tetragonal ZrO2 was studied in DFT-PBE, where its shear modulus (Hill average) equals 48.13 GPa, its Young's modulus (Hill average) equals 131.7 GPa, its elastic constant C11 equals 339.8 GPa, its elastic constant C12 equals 212.4 GPa and its elastic constant C13 equals 51.70 GPa. Measurements on it find a Young's modulus of 205 GPa (298 K, partially stabilised with 3 mol% Y2O3). Measurements on ZrO2 (monoclinic, P21/c) find a shear modulus of 96.3 GPa (polycrystal, 298 K).
Ga5P3As2 [R3m] was studied in GFN1-xTB (tight binding), where its shear modulus (Hill average) equals 35.37 GPa, its Young's modulus (Hill average) equals 89.58 GPa, its elastic constant C11 equals 116.9 GPa, its elastic constant C12 equals 40.81 GPa, its elastic constant C13 equals 33.68 GPa and its elastic constant C33 equals 124.8 GPa.
Within PET-OMat-S (machine-learned potential), chromium manganese carbide (Cr2Mn2C) [No. 123] is found to have a shear modulus (Hill average) of 128.6 GPa, a Young's modulus (Hill average) of 313.5 GPa, an elastic constant C11 of 433.3 GPa, an elastic constant C12 of 77.81 GPa, an elastic constant C13 of 56.97 GPa and an elastic constant C33 of 424.3 GPa.
Within DFT-PBEsol, cubic GeTe [No. 225] is found to have a shear modulus (Hill average) of 46.23 GPa, a Young's modulus (Hill average) of 109.1 GPa, an elastic constant C11 of 174.5 GPa, an elastic constant C12 of -2.05 GPa and an elastic constant C44 of 29.06 GPa. In experiments on GeTe (R3m), the shear modulus is 23.4 GPa (ultrasonic pulse-echo time of flight). In experiments on GeTe (rhombohedral, R3m), the Young's modulus is 58.5 GPa (ceramic, 300 K, derived from ultrasonic sound velocities).
copper tantalum selenide (Cu3TaSe4) [No. 215] was studied in PET-OMAD-S (machine-learned potential), where its shear modulus (Hill average) equals 21.48 GPa, its Young's modulus (Hill average) equals 53.63 GPa, its elastic constant C11 equals 73.33 GPa, its elastic constant C12 equals 16.59 GPa, its elastic constant C44 equals 17.81 GPa and its Poisson's ratio (Hill average) equals 0.248.
In2GaP3 [P3m1] was studied in DFT-PBE, where its shear modulus (Hill average) equals 35.34 GPa, its Young's modulus (Hill average) equals 89.39 GPa, its elastic constant C11 equals 114.8 GPa, its elastic constant C12 equals 38.72 GPa and its elastic constant C13 equals 33.35 GPa.
MgGeN2 [R3m] was studied in DFT-PBE, where its shear modulus (Hill average) equals 68.50 GPa, its Young's modulus (Hill average) equals 174.5 GPa, its elastic constant C11 equals 243.5 GPa, its elastic constant C12 equals 85.73 GPa, its elastic constant C13 equals 52.66 GPa and its elastic constant C33 equals 286.1 GPa.
Within DFT-PBEsol, GeHfO3 [No. 221] is found to have a shear modulus (Hill average) of 77.99 GPa, a Young's modulus (Hill average) of 204.8 GPa, an elastic constant C11 of 381.1 GPa, an elastic constant C12 of 82.77 GPa and an elastic constant C44 of 48.96 GPa.
hafnium titanium iridium silicide (HfTi2IrSi4) [No. 6] was studied in MACE-MPA-0 (machine-learned potential), where its shear modulus (Hill average) equals 55.17 GPa, its Young's modulus (Hill average) equals 145.6 GPa, its Poisson's ratio (Hill average) equals 0.320, its longitudinal speed of sound in a polycrystal equals 5.089 km/s, its transverse speed of sound in a polycrystal equals 2.621 km/s and its elastic Debye temperature equals 354.6 K.
ordered Ba0.25Ca0.75O [No. 12] was studied in rigid-ion Morse (force field), where its shear modulus (Hill average) equals 50.15 GPa, its Young's modulus (Hill average) equals 127.6 GPa, its Poisson's ratio (Hill average) equals 0.272, its longitudinal speed of sound in a polycrystal equals 6.034 km/s, its transverse speed of sound in a polycrystal equals 3.377 km/s and its elastic Debye temperature equals 452.0 K.
Mg2Zn2Se3Te [P3m1] was studied in PET-MAD-S 1.6 (machine-learned potential), where its shear modulus (Hill average) equals 20.27 GPa, its Young's modulus (Hill average) equals 53.33 GPa, its elastic constant C11 equals 76.31 GPa, its elastic constant C12 equals 34.47 GPa, its elastic constant C13 equals 29.30 GPa and its elastic constant C33 equals 96.30 GPa.
scandium yttrium nitride (ScYN2) [No. 123] (in the unit cell of ScInN2) was studied in DFT (r2SCAN), where its shear modulus (Hill average) equals 173.4 GPa, its Young's modulus (Hill average) equals 426.0 GPa, its elastic constant C11 equals 494.6 GPa, its elastic constant C12 equals 187.1 GPa and its elastic constant C13 equals 120.0 GPa.
the Fe-Mn compound FeMn3 [No. 221] was studied in PET-OMat-S (machine-learned potential), where its shear modulus (Hill average) equals 80.68 GPa, its Young's modulus (Hill average) equals 210.2 GPa, its elastic constant C11 equals 227.8 GPa, its elastic constant C12 equals 152.1 GPa, its elastic constant C44 equals 133.1 GPa and its Poisson's ratio (Hill average) equals 0.302.
PtPdGeSi [No. 4] was studied in PET-OMat-S (machine-learned potential), where its shear modulus (Hill average) equals 40.36 GPa, its Young's modulus (Hill average) equals 106.1 GPa, its Poisson's ratio (Hill average) equals 0.314, its longitudinal speed of sound in a polycrystal equals 3.838 km/s, its transverse speed of sound in a polycrystal equals 1.998 km/s and its elastic Debye temperature equals 261.4 K.
gallium aluminum phosphide (GaAl2P3) [No. 119] was studied in PET-MAD-S 1.6 (machine-learned potential), where its shear modulus (Hill average) equals 47.91 GPa, its Young's modulus (Hill average) equals 119.7 GPa, its elastic constant C11 equals 152.7 GPa, its elastic constant C12 equals 27.35 GPa, its elastic constant C13 equals 58.22 GPa and its elastic constant C33 equals 122.6 GPa.
W2MoGeSi5 [No. 8] was studied in SevenNet-l3i5 (machine-learned potential), where its shear modulus (Hill average) equals 94.04 GPa and its Young's modulus (Hill average) equals 245.7 GPa.
Within CHGNet 0.3.0 (machine-learned potential), Er2Si2O7 [C2/m] is found to have a shear modulus (Hill average) of 52.48 GPa, a Young's modulus (Hill average) of 139.5 GPa, a Poisson's ratio (Hill average) of 0.329, a longitudinal speed of sound in a polycrystal of 5.959 km/s, a transverse speed of sound in a polycrystal of 3.008 km/s and an elastic Debye temperature of 426.1 K. Experimentally, it has a Young's modulus of 182 GPa (beta (type C), ceramic, 300 K, nanoindentation).
Within PET-OMat-S (machine-learned potential), In5Al2P5Sb2 [No. 160] is found to have a shear modulus (Hill average) of 27.86 GPa, a Young's modulus (Hill average) of 71.34 GPa, an elastic constant C11 of 94.05 GPa, an elastic constant C12 of 34.88 GPa, an elastic constant C13 of 30.09 GPa and an elastic constant C33 of 109.1 GPa.
Cs2AgYI6 [Fm-3m] was studied in AM05, where its shear modulus (Hill average) equals 6.27 GPa, its Young's modulus (Hill average) equals 16.88 GPa, its elastic constant C11 equals 25.56 GPa, its elastic constant C12 equals 14.78 GPa and its elastic constant C44 equals 6.93 GPa.
RhPt2Pd2Au3 [P2/m] was studied in PET-OMat-S (machine-learned potential), where its shear modulus (Hill average) equals 44.55 GPa, its Young's modulus (Hill average) equals 123.2 GPa, its Poisson's ratio (Hill average) equals 0.383, its longitudinal speed of sound in a polycrystal equals 3.754 km/s, its transverse speed of sound in a polycrystal equals 1.634 km/s and its elastic Debye temperature equals 217.4 K.
Within MACE-MPA-0+D3(BJ) (machine-learned potential), LiBiCl4 [C2/m] is found to have a shear modulus (Hill average) of 7.65 GPa, a Young's modulus (Hill average) of 19.00 GPa and a Poisson's ratio (Hill average) of 0.242.
Within PET-OMat-S (machine-learned potential), iridium cobalt silicide (IrCoSi2) [No. 4] is found to have a shear modulus (Hill average) of 79.90 GPa and a Young's modulus (Hill average) of 215.2 GPa.
ZnFe2HfO6 [R3] was studied in PET-OMat-S (machine-learned potential), where its shear modulus (Hill average) equals 66.96 GPa, its Young's modulus (Hill average) equals 177.5 GPa, its elastic constant C11 equals 296.1 GPa, its elastic constant C12 equals 146.6 GPa, its elastic constant C13 equals 105.5 GPa and its elastic constant C33 equals 238.2 GPa.
Within PET-OMat-S (machine-learned potential), YSc6InN8 [C2/m] is found to have a shear modulus (Hill average) of 130.9 GPa and a Young's modulus (Hill average) of 317.3 GPa.
Within DFT-PBE, Nowotny–Juza LiZnAs is found to have a shear modulus (Hill average) of 40.22 GPa, a Young's modulus (Hill average) of 96.92 GPa, an elastic constant C11 of 101.4 GPa, an elastic constant C12 of 31.40 GPa and an elastic constant C44 of 44.14 GPa.
ordered Sn0.5Ge0.5 [No. 186] was studied in GFN1-xTB (tight binding), where its shear modulus (Hill average) equals 23.58 GPa, its Young's modulus (Hill average) equals 63.09 GPa, its energy relative to the P3m1 structure equals -31.41 meV/atom, its Poisson's ratio (Hill average) equals 0.338, its Vickers hardness (empirical estimate) equals 3.560 GPa and its longitudinal speed of sound in a polycrystal equals 4.140 km/s.
Within PET-OMat-S (machine-learned potential), manganese chromium oxide (MnCr2O4) [No. 109] (remark: doubtful) is found to have a shear modulus (Hill average) of 67.40 GPa, a Young's modulus (Hill average) of 177.7 GPa, a Poisson's ratio (Hill average) of 0.318, a longitudinal speed of sound in a polycrystal of 7.373 km/s, a transverse speed of sound in a polycrystal of 3.809 km/s and an elastic Debye temperature of 564.4 K.
HfVCN [No. 160] was studied in PET-OMat-S (machine-learned potential), where its shear modulus (Hill average) equals 146.5 GPa, its Young's modulus (Hill average) equals 366.9 GPa, its elastic constant C11 equals 446.4 GPa, its elastic constant C12 equals 152.1 GPa, its elastic constant C13 equals 147.3 GPa and its elastic constant C33 equals 438.1 GPa.
Within revPBE, Al3NP2 [No. 156] is found to have a shear modulus (Hill average) of 49.06 GPa, a Young's modulus (Hill average) of 125.0 GPa, an elastic constant C11 of 153.3 GPa, an elastic constant C12 of 58.76 GPa, an elastic constant C13 of 48.91 GPa and an elastic constant C33 of 217.4 GPa.
Heusler Ru2TiSn [No. 225] was studied in MACE-MPA-0 (machine-learned potential), where its shear modulus (Hill average) equals 118.9 GPa, its Young's modulus (Hill average) equals 305.3 GPa, its elastic constant C11 equals 380.2 GPa, its elastic constant C12 equals 162.8 GPa, its elastic constant C44 equals 126.3 GPa and its Poisson's ratio (Hill average) equals 0.284.
Within PET-MAD-S 1.6 (machine-learned potential), rock-salt SnSb is found to have a shear modulus (Hill average) of 32.70 GPa, a Young's modulus (Hill average) of 82.41 GPa, an elastic constant C11 of 131.8 GPa, an elastic constant C12 of 19.95 GPa, an elastic constant C44 of 22.48 GPa and a Poisson's ratio (Hill average) of 0.260.
Within PET-OMat-S (machine-learned potential), HgCd3S2Te2 [No. 156] is found to have a shear modulus (Hill average) of 13.54 GPa, a Young's modulus (Hill average) of 36.55 GPa, an elastic constant C11 of 58.45 GPa, an elastic constant C12 of 32.94 GPa, an elastic constant C13 of 28.01 GPa and an elastic constant C33 of 69.96 GPa.